hexagonal FeTe (space group P63/mmc) by PBEsol -> mean atomic volume 17.3 Å³/atom [lab value: volume 17.67 Å³/atom (diffraction)]
cubic BSb by PBEsol -> mean atomic volume 17.8 Å³/atom
TiSiO4 (space group P-6m2), +1% uniaxial strain along [11-20] by LDA -> mean atomic volume 20.3 Å³/atom
6R-CaSi2 (space group R-3m) by PET-MAD-S 1.6 (machine-learned potential) -> mean atomic volume 21.9 Å³/atom [lab value: CaSi2 (P-3m1): volume 22.25 Å³/atom (diffraction)]
PbSiGe2 (space group R3m), -2% uniaxial strain along [1-100] by PET-OMat-S (machine-learned potential) -> mean atomic volume 27.1 Å³/atom
Ba2CrVS6 (space group P-3m1) by PET-OMat-S (machine-learned potential) -> mean atomic volume 22.4 Å³/atom
BaMgHfZrO6 (space group Pmmm) by PBE -> mean atomic volume 14.3 Å³/atom
Sc2AlN3 (space group C2/m) by SevenNet-0 (machine-learned potential) -> mean atomic volume 10.6 Å³/atom
Mo2N (space group R-3m) by PBE -> mean atomic volume 12.1 Å³/atom [lab value: Mo2N (I41/amd): volume 11.76 Å³/atom (diffraction)]
TaCoAl10 (space group R-3) by PBE -> mean atomic volume 15.5 Å³/atom
Pd6MoSi6 (space group P6/mmm) by r²SCAN+rVV10 -> mean atomic volume 14.6 Å³/atom
CdZn2Se3 (space group P3m1), P3m1 order with 33% unlike pairs by Stillinger-Weber (force field) -> mean atomic volume 24.3 Å³/atom
ordered In0.5Ga0.5As0.5Sb0.5 (space group Pm) by r2SCAN -> mean atomic volume 28.8 Å³/atom
SrTiN2 (space group P-6m2) by PBE -> mean atomic volume 16.0 Å³/atom
Sr3ZrTi2O9 (space group P-3m1), +0.75% biaxial strain in the (11-20) plane by rigid-ion Morse (force field) -> mean atomic volume 12.9 Å³/atom
C54 TiSi2 (space group Fddd), +3% biaxial strain in the (001) plane by PBEsol -> mean atomic volume 14.5 Å³/atom [lab value: unstrained TiSi2 (Fddd): volume 14.14 Å³/atom (diffraction)]
NbW5 (space group Cmmm), at 3 GPa by PBE -> mean atomic volume 16.2 Å³/atom
trigonal Se (space group P3_221), +0.5% biaxial strain in the (0001) plane by PBE+D3 -> mean atomic volume 26.2 Å³/atom [lab value: unstrained Se (P3221): volume 27.10 Å³/atom (diffraction)]
TiNb2Mo3Co7 (space group R3m) by PBEsol -> mean atomic volume 12.6 Å³/atom
Ta2O5 (space group Pmm2) by PBEsol -> mean atomic volume 12.3 Å³/atom [lab value: Ta2O5 (Pmmm): volume 12.73 Å³/atom (diffraction)]
PdCo3 (space group P4/mmm) by EAM (force field) -> mean atomic volume 12.2 Å³/atom
VNbO4 (space group Cmmm), at 4 GPa by PBEsol -> mean atomic volume 10.6 Å³/atom
Cr2O3 (space group R-3c) by rigid-ion Morse (force field) -> mean atomic volume 9.8 Å³/atom [lab value: volume 9.66 Å³/atom (diffraction)]
GaCu2Zn (space group P4/mmm) by PBE -> mean atomic volume 13.4 Å³/atom
Ga2BAs3 (space group P3m1) by SevenNet-0 (machine-learned potential) -> mean atomic volume 19.9 Å³/atom
Nb2O5 (space group Pbam) by MACE-MPA-0 (machine-learned potential) -> mean atomic volume 17.7 Å³/atom [lab value: Nb2O5 (C2/c): volume 11.91 Å³/atom (diffraction)]
ordered Si0.5Ge0.5 (space group P3m1) by Tersoff (force field) -> mean atomic volume 21.3 Å³/atom
Pd2Ni3 (space group Immm), spins alternating (110) planes by PBE -> mean atomic volume 12.8 Å³/atom
Nb6AlSb (space group Pm-3) by PBEsol -> mean atomic volume 17.9 Å³/atom
GeSi2N4 (space group P2_1/m), -1% uniaxial strain along [010] by PET-OMat-S (machine-learned potential) -> mean atomic volume 11.2 Å³/atom
ordered Si0.5Ge2.5N4 (space group Pm), -2% biaxial strain in the (010) plane by PBEsol -> mean atomic volume 11.7 Å³/atom
HfZr2CN2 (space group P3m1) by PET-OMat-S (machine-learned potential) -> mean atomic volume 12.3 Å³/atom